First-principles data

Formula	Symmetry	experiment	Theory	Remark	Result
InAlN₂	No. 166	-	PET-OMAD-S (machine-learned potential)	-	single-crystal elastic constant C44 116.7 GPa; VRH Poisson's ratio 0.229; longitudinal wave velocity of the polycrystalline aggregate 7.434 km/s; transverse sound velocity vt of the polycrystalline aggregate 4.406 km/s; θD^el 666.1 K
CuIn₂AsS₂	No. 119	-	PBEsol	doubtful	single-crystal elastic constant C44 32.19 GPa; VRH Poisson's ratio 0.335; longitudinal wave velocity of the polycrystalline aggregate 4.404 km/s; transverse sound velocity vt of the polycrystalline aggregate 2.195 km/s; θD^el 257.3 K
fcc Au	-	C44 42 GPa (cubic, single crystal, 296.5 K), Poisson's ratio 0.42 (fcc), longitudinal speed of sound 3.24 km/s (approximate), transverse speed of sound 1200 m/s (293 K, hard-drawn), Debye temperature 164 K (calorimetric, from T-cubed law below 20 K)	r2SCAN	-	single-crystal elastic constant C44 29.30 GPa; VRH Poisson's ratio 0.436; longitudinal wave velocity of the polycrystalline aggregate 3.140 km/s; transverse sound velocity vt of the polycrystalline aggregate 1.054 km/s; θD^el 136.7 K
Ta₅Mo₃	No. 155	-	PET-OMat-S (machine-learned potential)	-	single-crystal elastic constant C44 96.93 GPa; VRH Poisson's ratio 0.336; longitudinal wave velocity of the polycrystalline aggregate 4.728 km/s; transverse sound velocity vt of the polycrystalline aggregate 2.348 km/s; θD^el 301.5 K
Fe₄Co₃	No. 166	-	EAM (force field)	-	single-crystal elastic constant C44 35.24 GPa; VRH Poisson's ratio 0.372; longitudinal wave velocity of the polycrystalline aggregate 4.741 km/s; transverse sound velocity vt of the polycrystalline aggregate 2.138 km/s; θD^el 318.7 K
ZrTiN₂	No. 123	-	MACE-MPA-0 (machine-learned potential)	-	single-crystal elastic constant C44 100.5 GPa; VRH Poisson's ratio 0.289; longitudinal wave velocity of the polycrystalline aggregate 8.215 km/s; transverse sound velocity vt of the polycrystalline aggregate 4.476 km/s; θD^el 665.8 K
Sn	No. 194	Sn (I41/amd): Poisson's ratio 0.33 (293 K, annealed), Vickers hardness 0.0696 GPa (polycrystal, load 0.49 N, Vickers microhardness), longitudinal speed of sound 3.32 km/s (298 K); Sn (phase not stated): Debye temperature 195 K (calorimetric, low temperature); Sn (β-Sn (white), I41/amd): transverse speed of sound 1650 m/s, or 1.65 km/s (293 K)	LDA	-	single-crystal elastic constant C44 23.69 GPa; VRH Poisson's ratio 0.248; Vickers hardness (empirical model) 4.197 GPa; longitudinal wave velocity of the polycrystalline aggregate 3.724 km/s; transverse sound velocity vt of the polycrystalline aggregate 2.155 km/s; θD^el 222.2 K
Sr2AlNbO6	P4/mmm	-	SevenNet-0 (machine-learned potential)	-	single-crystal elastic constant C44 95.66 GPa; VRH Poisson's ratio 0.253; longitudinal wave velocity of the polycrystalline aggregate 7.534 km/s; transverse sound velocity vt of the polycrystalline aggregate 4.331 km/s; θD^el 617.2 K